Na2ThAs2 [P-3m1]
functional: HSE06
calculated bandgap energy: 1.78 eV

HfFe4Ge6 (hafnium iron germanide) [I-42m, #121], (0 0 1) surface plane, 8.6 Å film
functional: r2SCAN
calculated bandgap energy: 0.00 eV

ordered In0.75Ga0.25As [P3m1, #156], (11-20) surface plane, 8.4 Å film
functional: HSE06
calculated bandgap energy: 1.78 eV
experiment: bulk In0.75Ga0.25As (alloy, F-43m): band gap = 0.57 eV (13 K, photoluminescence)

Pb2SBr2 [R-3m, #166]
functional: r²SCANh
calculated bandgap energy: 2.26 eV

Y2RhSn intermetallic [P2_1/m, #11]
functional: HSE06
calculated bandgap energy: 0.00 eV

Pt4Pd5Zn [Pmmm], (110) surface, 4.5 Å film
functional: HSE06
calculated bandgap energy: 0.00 eV

MnFe3Ni intermetallic [R3m, #160], (11-20) surface plane, 4.8 Å film
functional: PBEsol
remark: doubtful
calculated bandgap energy: 0.00 eV

Ti2Ta5 [I4/mmm]
functional: HSE06
calculated bandgap energy: 0.00 eV